According to r2SCAN+rVV10, Ga2SbSe2 (R-3m, no. 166) has a cell volume per atom of 27 Å³/atom. According to DFT (PBEsol), Tc4VTi (P4/mmm, no. 123) has a cell volume per atom of 14 Å³/atom. At the r2SCAN meta-GGA level, TaTiMgN3 (P-6m2, no. 187) shows a cell volume per atom of 10 Å³/atom. According to r2SCAN meta-GGA, zeta-Ti4N3 has a cell volume per atom of 11 Å³/atom. At the r2SCAN meta-GGA level, VBiK2O6 (P2_12_12_1, no. 19) shows a cell volume per atom of 17 Å³/atom. According to HSE06 hybrid DFT, K3B2As3 (Cmcm, no. 63) has a cell volume per atom of 28 Å³/atom. According to r2SCAN meta-GGA, Nb4MgN4 (R-3m, no. 166) has a cell volume per atom of 11 Å³/atom. According to r2SCAN+rVV10, TaIn3S2 (R3m, no. 160) has a cell volume per atom of 22 Å³/atom. At the r2SCAN meta-GGA level, Ni2PO4F (Cc, no. 9) shows a cell volume per atom of 11 Å³/atom. At the r2SCAN meta-GGA level, Re2MgSr2NaO9 (P4/mmm, no. 123) shows a cell volume per atom of 12 Å³/atom. At the r2SCAN meta-GGA level, Fe2SnS4 (P-42m) shows a cell volume per atom of 22 Å³/atom. At the r2SCAN+rVV10 level, SnF3 (R-3) shows a cell volume per atom of 16 Å³/atom. At the DFT (PBEsol) level, Zn2Rh3Mg (P-3m1, no. 164) shows a cell volume per atom of 14 Å³/atom. At the HSE06+D3 level, Sb4O2TeSeS2 (Cm, no. 8) shows a cell volume per atom of 23 Å³/atom. According to r2SCAN meta-GGA, GdFeNi4 (P6/mmm) has a cell volume per atom of 14 Å³/atom. In experiments on CaSnO3 (R-3), the volume is 13.29 Å³/atom (diffraction). According to HSE06 hybrid DFT, ilmenite-type calcium tin oxide has a cell volume per atom of 13 Å³/atom. According to r2SCAN meta-GGA, LaMgZnNbN4 (P1) has a cell volume per atom of 14 Å³/atom. At the r2SCAN meta-GGA level, Bi3LaGe3Se3S9 (Cc, no. 9) shows a cell volume per atom of 25 Å³/atom. According to r2SCAN meta-GGA, RuKO3 (Pm-3m, no. 221) has a cell volume per atom of 12 Å³/atom. At the r2SCAN meta-GGA level, AlZnB6 (Cmce, no. 64) shows a cell volume per atom of 9 Å³/atom. At the r2SCAN meta-GGA level, ZnFe3 (Fm-3m, no. 225) shows a cell volume per atom of 12 Å³/atom. According to r2SCAN meta-GGA, NiAg6Ge2O6 (P-31m, no. 162) has a cell volume per atom of 13 Å³/atom. At the r2SCAN meta-GGA level, BeZnO2 (P4_12_12, no. 92) shows a cell volume per atom of 9 Å³/atom. At the r2SCAN meta-GGA level, Mg3Sb2Se6 (C2/m) shows a cell volume per atom of 25 Å³/atom.